Q: What does vdW-DF2 give for cubic ordered Ge0.125Si0.875C in No. 216?
A: The Hill-averaged Poisson ratio is 0.130, the Vickers hardness H_V from an empirical formula is 27.25 GPa, the v_L (polycrystal) is 11.14 km s⁻¹, the aggregate shear-wave velocity V_S is 7.264 km s⁻¹ and the Debye temperature (elastic) is 1063 K.

Q: What does DFT-r2SCAN give for Sc6CoIr3Sn2 in I4mm?
A: The Hill-averaged Poisson ratio is 0.299, the v_L (polycrystal) is 4.494 km s⁻¹, the aggregate shear-wave velocity V_S is 2.408 km s⁻¹ and the Debye temperature (elastic) is 301.9 K.

Q: What does DFT-PBEsol give for orthorhombic SrGeSn2O6 in No. 44?
A: The Hill-averaged Poisson ratio is 0.283, the v_L (polycrystal) is 5.827 km s⁻¹, the aggregate shear-wave velocity V_S is 3.206 km s⁻¹ and the Debye temperature (elastic) is 451.9 K.

Task: estimate the DFT-PBEsol result for cubic AuSnSb in No. 216.
Answer: Hill-averaged Poisson ratio 0.430, v_L (polycrystal) 3.154 km s⁻¹, aggregate shear-wave velocity V_S 1.103 km s⁻¹ and Debye temperature (elastic) 127.1 K

Q: What does DFT-PBEsol give for orthorhombic Ba2AlSi in No. 38?
A: The Hill-averaged Poisson ratio is 0.259, the v_L (polycrystal) is 3.408 km s⁻¹, the aggregate shear-wave velocity V_S is 1.942 km s⁻¹ and the Debye temperature (elastic) is 200.7 K.

Q: What does DFT (LDA) give for cubic Ca3GaN in No. 221?
A: The Hill-averaged Poisson ratio is 0.213, the v_L (polycrystal) is 5.904 km s⁻¹, the aggregate shear-wave velocity V_S is 3.565 km s⁻¹ and the Debye temperature (elastic) is 420.2 K.

Q: What does DFT (LDA) give for zinc-blende CdS in F-43m?
A: The Hill-averaged Poisson ratio is 0.370, the v_L (polycrystal) is 4.247 km s⁻¹, the aggregate shear-wave velocity V_S is 1.927 km s⁻¹ and the Debye temperature (elastic) is 223.0 K.
As measured, CdS (hexagonal, P63mc) has a Poisson's ratio of 0.38 (293 K, polycrystal average from single-crystal data). As measured, CdS (wurtzite, P63mc) has a longitudinal speed of sound of 4.24 km/s, a transverse speed of sound of 1.84 km/s and a Debye temperature of 215 K (calorimetric, low-temperature limit).

Q: What does DFT-PBEsol give for orthorhombic ScZnGaAl in No. 47?
A: The Hill-averaged Poisson ratio is 0.198, the v_L (polycrystal) is 5.885 km s⁻¹, the aggregate shear-wave velocity V_S is 3.612 km s⁻¹ and the Debye temperature (elastic) is 468.5 K.

Q: What does DFT-PBEsol give for cubic Ba2RhNbO6 in No. 225?
A: The Hill-averaged Poisson ratio is 0.274, the v_L (polycrystal) is 6.536 km s⁻¹, the aggregate shear-wave velocity V_S is 3.645 km s⁻¹ and the Debye temperature (elastic) is 514.5 K.

Q: What does DFT-HSE06 give for cubic PdGeTe in No. 216?
A: The Hill-averaged Poisson ratio is 0.385, the v_L (polycrystal) is 3.930 km s⁻¹, the aggregate shear-wave velocity V_S is 1.699 km s⁻¹ and the Debye temperature (elastic) is 204.1 K.

Task: estimate the DFT-PBEsol result for tetragonal NbFe2 in No. 139.
Answer: Hill-averaged Poisson ratio 0.344, v_L (polycrystal) 5.925 km s⁻¹, aggregate shear-wave velocity V_S 2.890 km s⁻¹ and Debye temperature (elastic) 410.0 K

Q: What does DFT-r2SCAN give for monoclinic HfMnFe6Al4 in No. 12 (remark: doubtful: it relaxed to a cell whose proportions differ from the given one's by over 8%)?
A: The Hill-averaged Poisson ratio is 0.269, the v_L (polycrystal) is 5.299 km s⁻¹, the aggregate shear-wave velocity V_S is 2.981 km s⁻¹ and the Debye temperature (elastic) is 417.4 K.

Task: estimate the DFT-PBEsol result for monoclinic AgTe2S in No. 8.
Answer: Hill-averaged Poisson ratio 0.362, v_L (polycrystal) 3.059 km s⁻¹, aggregate shear-wave velocity V_S 1.423 km s⁻¹ and Debye temperature (elastic) 163.7 K

Task: estimate the DFT (LDA) result for K3SH in Pm-3m.
Answer: Hill-averaged Poisson ratio 0.211, v_L (polycrystal) 4.630 km s⁻¹, aggregate shear-wave velocity V_S 2.801 km s⁻¹ and Debye temperature (elastic) 323.1 K

Q: What does DFT-PBEsol give for ScRhPtPd in Pmmm?
A: The Hill-averaged Poisson ratio is 0.300, the v_L (polycrystal) is 5.131 km s⁻¹, the aggregate shear-wave velocity V_S is 2.743 km s⁻¹ and the Debye temperature (elastic) is 369.4 K.

Task: estimate the DFT-r2SCAN result for α-CaF2 (started as fluorite).
Answer: Hill-averaged Poisson ratio 0.288, v_L (polycrystal) 6.862 km s⁻¹, aggregate shear-wave velocity V_S 3.746 km s⁻¹ and Debye temperature (elastic) 522.3 K
In the lab, it shows a Poisson's ratio of 0.283 (298 K, adiabatic, Hill average of single-crystal elastic constants, ultrasonic), a longitudinal speed of sound of 6.68 km/s (fluorite, isotropic polycrystal average), a transverse speed of sound of 3.62 km/s (fluorite, isotropic polycrystal average) and a Debye temperature of 470 K (calorimetric, Debye fit near T = 0.3 theta).

Q: What does DFT-PBEsol give for trigonal BaScZn2Ge2 in No. 164?
A: The Hill-averaged Poisson ratio is 0.240, the v_L (polycrystal) is 4.329 km s⁻¹, the aggregate shear-wave velocity V_S is 2.532 km s⁻¹ and the Debye temperature (elastic) is 301.6 K.

Task: estimate the DFT-HSE06 result for cubic CaInF6 in No. 225.
Answer: Hill-averaged Poisson ratio 0.408

Q: What does DFT-r2SCAN give for Heusler TaRu2Al in Fm-3m?
A: The Hill-averaged Poisson ratio is 0.260, the v_L (polycrystal) is 6.275 km s⁻¹, the aggregate shear-wave velocity V_S is 3.575 km s⁻¹ and the Debye temperature (elastic) is 484.5 K.

Task: estimate the DFT-r2SCAN result for cubic Hf3Ga in No. 223.
Answer: Hill-averaged Poisson ratio 0.255, v_L (polycrystal) 4.083 km s⁻¹, aggregate shear-wave velocity V_S 2.341 km s⁻¹ and Debye temperature (elastic) 285.5 K

Task: estimate the DFT-PBEsol result for orthorhombic Gd3C in No. 71.
Answer: Hill-averaged Poisson ratio 0.257, v_L (polycrystal) 3.322 km s⁻¹, aggregate shear-wave velocity V_S 1.900 km s⁻¹ and Debye temperature (elastic) 214.6 K

Task: estimate the DFT (LDA) result for cubic Sc3ZnS in No. 221.
Answer: Hill-averaged Poisson ratio 0.245, v_L (polycrystal) 6.458 km s⁻¹, aggregate shear-wave velocity V_S 3.751 km s⁻¹ and Debye temperature (elastic) 452.3 K

Q: What does HSEsol give for Sc6Al2CO in Fm-3m?
A: The Hill-averaged Poisson ratio is 0.181, the v_L (polycrystal) is 8.286 km s⁻¹, the aggregate shear-wave velocity V_S is 5.171 km s⁻¹ and the Debye temperature (elastic) is 659.8 K.

Q: What does DFT-PBEsol give for orthorhombic W3Rh in No. 71?
A: The Hill-averaged Poisson ratio is 0.399, the v_L (polycrystal) is 4.715 km s⁻¹, the aggregate shear-wave velocity V_S is 1.932 km s⁻¹ and the Debye temperature (elastic) is 262.4 K.

Task: estimate the SOGGA result for ZnRuGa in Pmmm.
Answer: Hill-averaged Poisson ratio 0.304, v_L (polycrystal) 5.337 km s⁻¹, aggregate shear-wave velocity V_S 2.834 km s⁻¹ and Debye temperature (elastic) 371.6 K

Task: estimate the DFT-HSE06 result for tetragonal Co5NiAl2 in No. 139.
Answer: Hill-averaged Poisson ratio 0.372, v_L (polycrystal) 5.452 km s⁻¹, aggregate shear-wave velocity V_S 2.458 km s⁻¹ and Debye temperature (elastic) 362.1 K

Q: What does DFT-PBEsol give for L12 TiAl3 in No. 221?
A: The Hill-averaged Poisson ratio is 0.227, the v_L (polycrystal) is 7.801 km s⁻¹, the aggregate shear-wave velocity V_S is 4.634 km s⁻¹ and the Debye temperature (elastic) is 614.0 K.
As measured, TiAl3 (I4/mmm) has a Poisson's ratio of 0.196 (ultrasonic pulse echo) and a Debye temperature of 681 K (single crystal, 295 K, from elastic constants, ultrasonic velocities).

Q: What does DFT-PBEsol give for orthorhombic ScZnGaSi in No. 47?
A: The Hill-averaged Poisson ratio is 0.275, the v_L (polycrystal) is 5.394 km s⁻¹, the aggregate shear-wave velocity V_S is 3.004 km s⁻¹ and the Debye temperature (elastic) is 398.1 K.

Q: What does DFT-PBEsol give for orthorhombic Sr2GaSn in No. 38?
A: The Hill-averaged Poisson ratio is 0.218, the v_L (polycrystal) is 3.784 km s⁻¹, the aggregate shear-wave velocity V_S is 2.273 km s⁻¹ and the Debye temperature (elastic) is 235.9 K.

Q: What does DFT-PBEsol give for cubic TiAuGa in No. 216?
A: The Hill-averaged Poisson ratio is 0.335, the v_L (polycrystal) is 4.567 km s⁻¹, the aggregate shear-wave velocity V_S is 2.275 km s⁻¹ and the Debye temperature (elastic) is 289.1 K.

Task: estimate the DFT-r2SCAN result for cubic Ti3W5 in No. 229.
Answer: Hill-averaged Poisson ratio 0.378, v_L (polycrystal) 4.727 km s⁻¹, aggregate shear-wave velocity V_S 2.092 km s⁻¹ and Debye temperature (elastic) 279.7 K

Task: estimate the DFT-r2SCAN result for antiperovskite Mg3NBi.
Answer: Hill-averaged Poisson ratio 0.196, v_L (polycrystal) 5.332 km s⁻¹, aggregate shear-wave velocity V_S 3.278 km s⁻¹ and Debye temperature (elastic) 419.8 K